Calculated properties

1. rhombohedral GeOs4Si3 (R3): DFT-r2SCAN cell volume per atom 13.8 Å³/atom
2. orthorhombic CuGeO3 (Pmma), uniaxial strain ∥ [010]: -1.5%: PBEsol+D3(BJ) (remark: not the ground state) highest spin magnetic moment among all atomic sites 0.588 μB
3. tetragonal RbNaS (rubidium sodium sulfide) (P4/nmm): DFT-r2SCAN cell volume per atom 27.8 Å³/atom [experiment: volume = 27.78 Å³/atom (diffraction)]
4. rhombohedral LiAlO2 (lithium aluminum oxide) (R-3m): DFT-r2SCAN cell volume per atom 9.7 Å³/atom [experiment: LiAlO2 (P41212): volume = 10.43 Å³/atom (345 K, diffraction)]
5. cubic intermetallic HfRhBi (F-43m), same cell size and shape as HfRhSb: DFT-r2SCAN mean nearest-neighbour distance 2.713 angstrom, ⟨d_NN⟩ (Bi site, 4-fold coordination) 2.713 angstrom
6. rhombohedral LaZrN2 (lanthanum zirconium nitride) (R-3m), same cell size and shape as YZrN2: DFT-r2SCAN ρ(300 K) 13.7 μΩ cm
7. YB2 (I4/mmm): OFR2 cell volume per atom 15.4 Å³/atom [experiment: YB2 (P6/mmm): volume = 11.98 Å³/atom (diffraction)]
8. orthorhombic intermetallic TiTaW6 (Amm2): DFT-r2SCAN formation enthalpy -0.06 eV atom⁻¹